With r²SCAN, we obtain for CoNaCs2F6 (Fm-3m) a spin polarisation of the electronic states near the Fermi level of -100 % and a max. atomic spin moment m_s of 3.123 μB.
With SevenNet-l3i5 (machine-learned potential), we obtain for Ba2SrTi3O9 (Cmmm) (-3% biaxial strain in the (001) plane) a cell volume per atom of 12.4 Å³ per atom.
With LDA, we obtain for PtTiSe4 (P-3m1) an average DOS within approximately ±0.2 eV of the Fermi level of 0.303 states/eV per atom.
With GGA-PBE, we obtain for MoLaMgRbO6 (F-43m) an enthalpy of formation of -2.46 eV atom⁻¹.
Calculations on ordered Mo0.5W0.5Te2 (P-6m2) with rVV10 yield a B_0 of 40 GPa.
As measured, LuTaO4 (P2/c) has a volume of 11.92 Å³/atom (diffraction). Calculations on LuTaO4 (P-4m2) with PET-OMat-S (machine-learned potential) yield a cell volume per atom of 11.2 Å³ per atom.
Calculations on BiInPt6 (P4/mmm) with GGA-PBEsol yield an average DOS within approximately ±0.2 eV of the Fermi level of 0.452 states/eV per atom.
With GGA-PBEsol, we obtain for silica (Ama2) (+2% biaxial strain in the (100) plane) a largest Si–ligand distance in the first coordination shell of 1.620 Å and a strain perpendicular to the (100) plane of -0.129 %.